DFT results

LiRuN (lithium ruthenium nitride) in P63mc, (0001)-plane biaxial strain: +2.4%
functional: TPSS
energy relative to the unstrained structure: 18.29 meV atom⁻¹
mean in-plane stress σ∥ (positive = tensile): 9.363 GPa

Pb3CdSn2S6 (lead cadmium tin sulfide) in Cmmm, (100)-plane biaxial strain: -0.75%
functional: r2SCAN meta-GGA
lattice parameter along the a axis: 5.889 Å
length of lattice vector b: 17.28 Å
unit-cell parameter c: 5.830 Å
ρ: 6.515 g cm⁻³
⟨dNN⟩: 2.795 Å
distance from lead to the closest atom in its first coordination shell: 2.847 Å

CN2Ta2W in Amm2
functional: GGA-PBE
calculated band gap: 0.00 eV

Ge2SiSn in R3m, (0001)-plane biaxial strain: +2%
functional: PET-OMAD-S (machine-learned potential)
V/N: 25.4 Å³ per atom

CaPbHf2O6 (calcium lead hafnium oxide) in P4/mmm
functional: MACE-MPA-0 (machine-learned potential)
V/N: 14.1 Å³ per atom

PtCu intermetallic in P-6m2
functional: MACE-MPA-0 (machine-learned potential)
E_f: -0.14 eV/atom

Sc2GaAlO6 (scandium gallium aluminum oxide) in P-6m2, -3% biaxial strain in (0001), no Poisson relaxation
functional: DFT-LDA
⟨dNN⟩: 1.888 Å
distance from aluminum to the closest atom in its first coordination shell: 1.809 Å
d_max from Al to its first coordination shell: 1.828 Å

ScBiMn2O6 (scandium bismuth manganese oxide) in R3
functional: GGA-PBE
ρ: 6.424 g cm⁻³
⟨dNN⟩: 2.012 Å
lattice parameter along the a axis: 5.371 Å
unit-cell parameter c: 14.27 Å
avg. 1NN shell distance (Mn site): 2.078 Å

MoCoAl intermetallic in P31m
functional: GGA-PBE
ρ: 7.352 g cm⁻³
⟨dNN⟩: 2.443 Å
lattice parameter along the a axis: 6.200 Å
unit-cell parameter c: 3.701 Å
average Al-site bond length (9 nearest neighbors): 2.529 Å

B1 CTa
functional: MS2
V/N: 11.0 Å³ per atom
experiment: volume 11.04 Å³/atom (diffraction)

BaMg2Pb2 intermetallic in P4/nmm, (001)-plane biaxial strain: +1.5%
functional: PET-OMat-S (machine-learned potential)
energy relative to the unstrained structure: 2.324 meV atom⁻¹
mean in-plane stress σ∥ (positive = tensile): 0.752 GPa

rutile (O2Ti), ε_[001] = -0.75%, uniaxial
functional: HSE06 hybrid DFT
calculated band gap: 3.41 eV
experiment: unstrained O2Ti (rutile, P42/mnm): band gap 3.03 eV

BaSrHfSnO6 in Pmmm, -0.8% uniaxial strain along [010]
functional: GGA-PBEsol
remark: doubtful
directional harmonic mean hole mass ⟨1/mh*⟩⁻¹: 1.143 m_0

AlBN2 in R3m, (0001)-plane biaxial strain: +1%
functional: GGA-PBEsol
remark: without LO-TO splitting
ω_max(Γ): 1019 cm-1

CuAu-I ordered As2GaIn in P-4m2, (001)-plane biaxial strain: +1%
functional: GGA-PBE
remark: without LO-TO splitting
ω_max(Γ): 226 cm-1

C3NbSi2 in P3m1
functional: GGA-PBEsol
density of states N(E) averaged over approximately EF ± 0.4 eV: 0.303 states/eV per atom

MnO2 (manganese oxide) in Pnnm, ε_[001] = +1%, uniaxial
functional: GGA-PBEsol
density of states N(E) averaged over approximately EF ± 0.2 eV: 0.218 states/eV per atom
largest single-site spin moment (m_max): 2.445 μB
energy relative to the unstrained structure: 0.840 meV atom⁻¹
applied uniaxial stress (σ > 0 for tension): 3.617 GPa
experiment: unstrained MnO2 (rutile, P42/mnm): ordered moment 2.34 μB (for Mn, neutron scattering)

Ru4CoNiAl6 intermetallic in Cmmm
functional: MACE-MPA-0 (machine-learned potential)
V/N: 13.1 Å³ per atom

Ta5Nb intermetallic in P2/m
functional: r2SCAN meta-GGA
DOS at EF: 1.181 states/eV per atom

B2 AlCo in Pm-3m, ε_[111] = +1.5%, uniaxial
functional: r2SCAN meta-GGA
density of states N(E) averaged over approximately EF ± 0.2 eV: 0.379 states/eV per atom
mean carrier speed at the Fermi energy: 3.317 10⁵ m/s

BiFeO3 (bismuth iron oxide) in P4mm, (001)-plane biaxial strain: +1.6%
functional: rev-vdW-DF2
lattice parameter along the a axis: 3.774 Å
unit-cell parameter c: 4.645 Å
ρ: 7.851 g cm⁻³
⟨dNN⟩: 2.000 Å
distance from iron to the closest atom in its first coordination shell: 1.848 Å
d_max from Fe to its first coordination shell: 1.984 Å
experiment: unstrained BiFeO3 (rhombohedral R3c): density 8.33 g/cm³ (powder, X-ray density, XRD Rietveld)

GeZrSi2O8 in I-4m2
functional: DFT-LDA
directional harmonic mean hole mass ⟨1/mh*⟩⁻¹: 1.935 m_0

LaTiSi2 in Pmn21, +0.5% biaxial strain in the (001) plane
functional: GGA-PBE
d_max from La to its first coordination shell: 3.202 Å
strain perpendicular to the (001) plane: -0.322 %

CaBaH4 in P-6m2
functional: GGA-PBEsol
me*: 0.42 m_0

LiFeS2O8 in C2/m
functional: GGA-PBEsol
lattice parameter along the a axis: 7.935 Å
length of lattice vector b: 5.207 Å
unit-cell parameter c: 6.697 Å
ρ: 3.066 g cm⁻³
⟨dNN⟩: 1.558 Å
conventional unit-cell parameter β: 93.61 °

GeHfNiSi in Pm, (001)-plane biaxial strain: +1.2%
functional: PET-OMat-S (machine-learned potential)
energy relative to the unstrained structure: 2.143 meV atom⁻¹
mean in-plane stress σ∥ (positive = tensile): 1.740 GPa

InGa2Al2Sb5 (indium gallium aluminum antimonide) in Cm, (010)-plane biaxial strain: +1.6%
functional: GGA-PBE
lattice parameter along the a axis: 15.01 Å
length of lattice vector b: 4.421 Å
unit-cell parameter c: 11.09 Å
ρ: 4.754 g cm⁻³
⟨dNN⟩: 2.729 Å
distance from gallium to the closest atom in its first coordination shell: 2.713 Å

NdNiPdAl3 in P63/mmc, -0.5% biaxial strain in the (0001) plane
functional: SevenNet-0 (machine-learned potential)
V/N: 17.4 Å³ per atom

GeO6Si2 in C2, ε_[001] = +1.6%, uniaxial
functional: MACE-MPA-0 (machine-learned potential)
energy relative to the unstrained structure: 1.007 meV atom⁻¹
applied uniaxial stress (σ > 0 for tension): 1.476 GPa

SSeW in P-6m2, -2.4% biaxial strain in (0001), no Poisson relaxation
functional: PBE+D3(BJ)
calculated smallest direct gap: 1.700 eV
experiment: SSeW (alloy, P63/mmc): optical gap 1.77 eV (1 layer, micro-photoluminescence peak)

2H-Se2W in P63/mmc, ε_[0001] = -2.4%, uniaxial
functional: PBE+D3(BJ)
lowest ω_opt(Γ) (< 0 if imaginary): 31.19 cm-1
average high-frequency dielectric constant: 13.68

GeO4Si in Imm2
functional: GGA-PBEsol
energy relative to the P-421m ordering: 4.739 meV atom⁻¹